Computed values

DFT (PBEsol) predicts that Hf3VO8 [C2/m] (+2% uniaxial strain along [010]) has a largest spin moment on one atom of 0.802 μB, an energy relative to the unstrained cell of 4.376 meV/atom and a uniaxial stress, positive in tension of 6.064 GPa.
r2SCAN meta-GGA predicts that Fe6TeSe5 [R3] has a largest spin moment on one atom of 3.209 μB.
DFT (PBE) predicts that Ta6Mn4Al5 [P4_2/mnm] has a largest spin moment on one atom of 2.000 μB.
HSE06 hybrid DFT gives NbCrN2 [P4/mmm] (+3% uniaxial strain along [100]) a largest spin moment on one atom of 3.032 μB.
When CuCrO2 (R-3m) is measured, the ordered moment is 2.8 μB (single crystal, for Cr, 5 K, neutron diffraction). DFT (PBE) predicts that delafossite cuprous chromite has a largest spin moment on one atom of 2.436 μB.
DFT (PBEsol) predicts that LiVF4 [I4_1md] (+2.4% biaxial strain in the (100) plane) has a largest spin moment on one atom of 1.500 μB, an energy relative to the unstrained cell of 4.949 meV/atom and a mean in-plane stress, positive in tension of 3.030 GPa.
HSE06 hybrid DFT predicts that VPtSSe3 [P3m1] (+1.5% shear strain between [1-100] and [0001]) has a largest spin moment on one atom of 1.629 μB.
DFT (PBE) predicts that ZnV2Se4 [Fd-3m] has a largest spin moment on one atom of 1.924 μB.
DFT (PBE) gives Cr21Ga2C6 [Fm-3m] a largest spin moment on one atom of 0.810 μB.
r2SCAN meta-GGA predicts that Cs2FeGaS4 [C2] (+3% biaxial strain in the (001) plane, other dimensions held) has a largest spin moment on one atom of 3.643 μB.
r2SCAN+rVV10 predicts that inverse Heusler Mn2CoAl [F-43m] (on the lattice of Mn2CoSi) has a largest spin moment on one atom of 3.430 μB.
PBE+U predicts that Cd2CrPO6 [Cmcm] has a largest spin moment on one atom of 2.920 μB.
In the lab, unstrained KNiF3 (perovskite, Pm-3m) shows an ordered moment of 2.2 μB (for Ni). HSE06 hybrid DFT gives cubic perovskite potassium nickel trifluoride (+3% biaxial strain in the (001) plane) a largest spin moment on one atom of 1.753 μB.
In experiments on unstrained Cu2V2O7 (Fdd2), the ordered moment is 0.93 μB (for Cu, neutron diffraction). DFT (PBE) predicts that Cu2V2O7 (copper pyrovanadate) [C2/m] (+2.25% shear strain between [100] and [010]) has a largest spin moment on one atom of 0.494 μB, an energy relative to the unstrained cell of 0.188 meV/atom and a shear stress of 0.174 GPa.
PBE+U predicts that CdFeCoF6 [C2/c] has a largest spin moment on one atom of 3.780 μB.
Experimentally, PbFe0.5Nb0.5O3 (alloy, rhombohedral perovskite, R3) has an ordered moment of 2.55 μB (polycrystal, for Fe, 4.2 K, neutron diffraction). LAK gives Pb2FeNbO6 [Pmm2] (spins alternating (010) planes) a largest spin moment on one atom of 4.110 μB.
rSCAN predicts that Ba2TiRuO6 [P4/mmm] (+1.5% biaxial strain in the (100) plane, other dimensions held) (remark: doubtful) has a largest spin moment on one atom of 0.056 μB.
r2SCAN meta-GGA predicts that Ir2CrO6 [P42/mnm] has a largest spin moment on one atom of 2.680 μB.
DFT (PBEsol) gives Bi2FeAlO6 [R3] (+1.12% shear strain between [0001] and [11-20]) a largest spin moment on one atom of 3.950 μB, an energy relative to the unstrained cell of 0.221 meV/atom and a shear stress of 0.555 GPa.
r2SCAN meta-GGA gives CsRb2Ni3F9 [R-3m] a largest spin moment on one atom of 1.740 μB.
DFT-LDA predicts that BaCo2AsPO8 [R3] (-3% biaxial strain in the (0001) plane) has a largest spin moment on one atom of 2.540 μB.
HSE06 hybrid DFT predicts that VWO5 [Pmn21] has a largest spin moment on one atom of 1.010 μB.
r2SCAN meta-GGA predicts that Li2CoV3O10 [Pm] has a largest spin moment on one atom of 2.860 μB.
DFT (PBE) predicts that Nb4Cr2Ga5 [Ibam] has a largest spin moment on one atom of 0.000 μB.
DFT (PBE) predicts that cubic CaVO3 [Pm-3m] (at 12 GPa) (remark: doubtful) has a largest spin moment on one atom of 0.297 μB.
PBE0 gives CoNiF4 [Cmmm] (+3.6% biaxial strain in the (001) plane) a largest spin moment on one atom of 2.786 μB.
PBE+U gives Ba4Co6MoO16 [Fmm2] a largest spin moment on one atom of 2.940 μB.
r2SCAN meta-GGA gives K4CuFeF8 [P4/mmm] a largest spin moment on one atom of 3.800 μB.
In experiments on CaMn2Sb2 (trigonal CaAl2Si2-type, P-3m1) at ambient pressure, the ordered moment is 2.8 μB (for Mn, neutron diffraction). r2SCAN meta-GGA predicts that CaMn2Sb2 [P-3m1] (at 6 GPa) has a largest spin moment on one atom of 4.091 μB.
PBE+U predicts that Mn3Fe4CdO12 [C2/m] has a largest spin moment on one atom of 4.220 μB.
HSE03 gives NiMn2SnO6 [R3] (+3% biaxial strain in the (0001) plane) a largest spin moment on one atom of 4.412 μB.
DFT (PBEsol) predicts that Li3Co2TaO6 [C2/m] has a largest spin moment on one atom of 2.500 μB.